Computed values

Calculations on BaHf(BO₃)₂ [R-3] (start: r²SCAN) with GW (G₀W₀@r²SCAN) yield a computed band gap of 7.70 eV.

Calculations on LiAlS₂ [R32] with DD-r²SCANH yield a computed band gap of 5.36 eV.

With DFT-r2SCAN, we obtain for Pr₅Pt₃Au [P6₃/mcm] (remark: 4f moments left out) a total magnetic moment per atom of 0.00 μB per atom.

With DFT-PBE, we obtain for MgTaNbO₆ [P3] an enthalpy of formation of -2.72 eV/atom.

Calculations on BaNiF₅ [Immm] with r²SCAN+U yield an average volume per atom of 13.4 Å3/atom.

Calculations on Fe₄Mo₂O₁₃ [P-1] with DFT-r2SCAN yield a calculated density of 4.18 g/cm³ and an atomization energy per atom of 5.23 eV/atom.

With DFT-HSE06, we obtain for CsAuICl₂ [I4/mmm] a computed smallest direct band-gap energy Eg,dir of 2.22 eV, a calculated density of 4.49 g/cm³ and an energy above the lowest-energy combination of other phases of 24 meV per atom.

With DFT-PBE, we obtain for CeCr₂Si₂C [P4/mmm] an enthalpy of formation of -0.49 eV/atom.

Calculations on Tc2Al3 [P-3m1] with DFT-r2SCAN yield an average volume per atom of 16.5 Å3/atom.

Calculations on Mn₂Co₂Ge [R-3m] with DFT-r2SCAN yield a maximum local magnetic moment of 3.31 μ_B, a μ_0M_s of 0.00 T, an unsigned degree of spin polarisation at EF of 0.0 % and an E(lowest non-FM order) − E(FM) of -33 meV per magnetic atom.

Calculations on BaMnRuAs₂ [P4/nmm] with DFT-r2SCAN yield an average volume per atom of 22.4 Å3/atom.

With DFT-PBE, we obtain for MnO₃Cl [Cmc2₁] an enthalpy of formation of -0.99 eV/atom.

Calculations on Y4P3 [Cmmm] with r²SCAN+rVV10 yield a calculated density of 4.24 g/cm³, an energy above the lowest-energy combination of other phases of 27 meV per atom, an atomization energy per atom of 5.59 eV/atom and a DOS at EF of 0.44 per eV per atom.

Calculations on HgCdTe2 [P-4m2] with r²SCAN+rVV10 yield an enthalpy of formation of -0.33 eV/atom.

Calculations on monoclinic double perovskite Lu₂NiMnO₆ with PBE+U yield a computed smallest direct band-gap energy Eg,dir of 1.86 eV. In the lab, it shows a band gap of 1.56 eV (UV-visible absorption).

Calculations on K2MnSe4 [I-42d] with DFT-r2SCAN yield a computed smallest direct band-gap energy Eg,dir of 0.92 eV.

With DFT-r2SCAN, we obtain for NaSr2Cd6 [I41/amd] an average volume per atom of 26.7 Å3/atom.

With r²SCAN+U, we obtain for K3FeF6 [Fm-3m] an enthalpy of formation of -2.91 eV/atom.

Calculations on BaCeF₆ [Cmme] with r²SCAN+U yield a total magnetic moment per atom of 0.00 μB per atom.

Calculations on rock-salt ScSe [Fm-3m] with DFT-PBE yield an enthalpy of formation of -1.59 eV/atom.

With DFT-r2SCAN, we obtain for NaRa₂IO₆ [Fm-3m] a calculated density of 7.58 g/cm³, an energy above the lowest-energy combination of other phases of -84 meV per atom and an atomization energy per atom of 4.18 eV/atom.

With r²SCAN+rVV10, we obtain for W2O3Cl4 [Pnnm] a total magnetic moment per atom of 0.00 μB per atom.

With DFT-r2SCAN, we obtain for Hf2SiO6 [P-1] a calculated density of 8.38 g/cm³ and an atomization energy per atom of 7.29 eV/atom.

With DFT-HSE06, we obtain for La₄BiO₄Cl [Cmmm] a computed smallest direct band-gap energy Eg,dir of 2.63 eV.